Simulation summary

MgO [Fm-3m], at 5 GPa
functional: DFT (PBE)
remark: without LO-TO splitting
highest optical phonon frequency at Γ: 401 1/cm
experiment: MgO (rocksalt, Fm-3m) at ambient pressure: highest zone-centre phonon = 396.5 cm⁻¹ (single crystal, 295 K, infrared reflectance)

double perovskite Sr2AlTaO6 [Fm-3m]
functional: DFT (PBEsol)
calculated band-gap energy: 3.53 eV

Pb<sub>5</sub>SnSi<sub>2</sub> [P3m1]
functional: DFT (PBE)
E<sub>form</sub>: 0.32 eV/atom

BaSeO4 [F-43m]
functional: HSE06@PBE
calculated direct gap E<sub>g</sub>,dir: 5.311 eV

Mg3PSb [P3m1], at 4 GPa
functional: PET-MAD-S 1.6+D3(BJ) (machine-learned potential)
atomic volume: 20.7 Å^3/atom

Hf<sub>3</sub>Sc<sub>2</sub>C<sub>4</sub>O [R3m]
functional: DFT (PBEsol)
calculated band-gap energy: 0.00 eV

LiCsS [P6<sub>3</sub>/mmc]
functional: DFT (PBE)
bulk modulus B: 24 GPa

TeI, sheet, -1.5% biaxial strain in its plane
functional: DFT (PBEsol)
VBM depth below vacuum: 5.33 eV

Cd3ZnS2Se2 [R3m], +1.5% biaxial strain in the (11-20) plane
functional: PET-OMat-S (machine-learned potential)
total energy per atom referenced to zero strain: 3.136 meV atom⁻¹
mean biaxial stress (tension positive): 1.254 GPa

CoW [P-6m2]
functional: SevenNet-0 (machine-learned potential)
remark: without LO-TO splitting
highest optical phonon frequency at Γ: 221 1/cm

PbGaLa [P6<sub>3</sub>/mmc]
functional: MACE-MPA-0 (machine-learned potential)
Voigt–Reuss–Hill shear modulus: 14.56 GPa
VRH Young's modulus: 39.90 GPa
C<sub>11</sub>: 68.39 GPa
C<sub>12</sub>: 52.99 GPa
C<sub>13</sub>: 38.66 GPa
C<sub>33</sub>: 65.62 GPa

ordered Zn<sub>0.75</sub>Cd<sub>0.25</sub>Br<sub>2</sub>, two-dimensional crystal
functional: revTPSS
electron affinity (EA): 3.44 eV

PtMoSe2Te2 [P3m1]
functional: PBE+D3(BJ)
atomic volume: 22.2 Å^3/atom

zinc-blende GaAs
functional: PBEsol+D3
bulk modulus B: 71 GPa
experiment: bulk modulus = 75.5 GPa (300 K, adiabatic)

Ag3In3BiSb [Pm]
functional: DFT (r2SCAN)
mean Bi-site bond distance (CN = 10): 3.394 angstrom

ordered Ta<sub>1.5</sub>Nb<sub>0.5</sub>O<sub>5</sub> [Pmm2]
functional: DFT (r2SCAN)
average electron effective mass: 0.60 m_0

Pr2MnTiO6 [Fm-3m]
functional: DFT (PBEsol)
remark: not the ground state
calculated density: 7.206 g/cm^3
nearest-neighbor distance averaged over all atoms: 2.048 angstrom
a-axis length: 7.623 angstrom
mean Mn-site bond distance (CN = 6): 1.879 angstrom

CsKCl2 [R-3m], at 4 GPa
functional: DFT (PBEsol)
ΔV/V<sub>0</sub>: -15.16 %

Ta2NbVSi2 [P3m1]
functional: PET-OMat-S (machine-learned potential)
Voigt–Reuss–Hill shear modulus: 36.42 GPa
VRH Young's modulus: 101.5 GPa
C<sub>11</sub>: 217.5 GPa
C<sub>12</sub>: 115.0 GPa
C<sub>13</sub>: 134.6 GPa
C<sub>33</sub>: 233.3 GPa

ordered W<sub>0.75</sub>Mo<sub>0.25</sub>O<sub>3</sub> [P4/mmm], +1.2% (110) biaxial strain
functional: DFT (PBEsol)
atomic volume: 14.0 Å^3/atom

InYP<sub>2</sub> [P4/mmm]
functional: DFT-LDA
wavenumber of the lowest-lying optical phonon at the Brillouin zone centre (negative if imaginary): 31.63 1/cm

AsI<sub>3</sub> [R-3]
functional: DFT (r2SCAN)
calculated direct gap E<sub>g</sub>,dir: 2.442 eV

KTe<sub>2</sub>Se<sub>6</sub> [R-3m]
functional: DFT (PBEsol)
atomic volume: 33.3 Å^3/atom

Cu<sub>2</sub>AgCo<sub>2</sub> [C2/m], -2% uniaxial strain parallel to [001]
functional: DFT (PBEsol)
atomic volume: 12.1 Å^3/atom